DFT results

ordered GeS0.5Te0.5 in Cm, no. 8, (0 1 0) facet, 6.0 Å film by MS2 -> conduction band minimum below the vacuum level 4.28 eV
AlPS4 (aluminum thiophosphate) in I-4, no. 82, (1 0 0) facet, 5.5 Å film by GGA-PBEsol -> conduction band minimum below the vacuum level 3.36 eV
ordered In0.75Ga0.25Se in Pm, no. 6, 2D form, 2 layers by DFT-LDA (remark: doubtful) -> conduction band minimum below the vacuum level 4.82 eV
ordered Sb2Se1.5Te1.5 in Cm, no. 8, 2D form, 2 layers by PBE+D3(BJ) (remark: doubtful) -> conduction band minimum below the vacuum level 4.85 eV
AlGa5Se6, neutral Se-on-Ga antisite (site 3 of 3) in a sheet, 36-atom cell by GGA-PBE (remark: doubtful) -> conduction band minimum below the vacuum level 5.05 eV
3C-gallium(III) phosphide, (1 1 0) facet, 5.8 Å film by HSE06@PBE -> conduction band minimum below the vacuum level 4.71 eV [expt.: electron affinity = 3.74 eV ((110) face, photoemission ionisation energy less the band gap)]
wurtzite cadmium selenide in P63mc, no. 186, (10-10) facet, 7.6 Å film by GGA-PBE -> conduction band minimum below the vacuum level 4.39 eV [expt.: CdSe (P63mc): electron affinity = 4.95 eV (approximate value)]
SnSi5 in Imm2, (010) surface, 11.9 Å film, hydrogen-capped by GGA-PBE -> conduction band minimum below the vacuum level 3.66 eV
ordered Hf0.5Ti0.5S2 in C2/c, no. 15, 2D form, 1 layer by r2SCAN+D3(BJ) -> conduction band minimum below the vacuum level 5.56 eV
PbSnI2Br2, 2D form by GGA-PBE -> conduction band minimum below the vacuum level 4.21 eV
zinc-blende cadmium sulphide in F-43m, no. 216, (1 1 0) facet, 12.4 Å film by GGA-PBE -> conduction band minimum below the vacuum level 4.54 eV [expt.: CdS (P63mc): electron affinity = 4.5 eV (n-type)]
SiC (silicon carbide) in P-6m2, no. 187, (11-20) facet, 7.7 Å film by GGA-PBEsol -> conduction band minimum below the vacuum level 4.41 eV [expt.: SiC (4H, P63mc): electron affinity = 3.17 eV]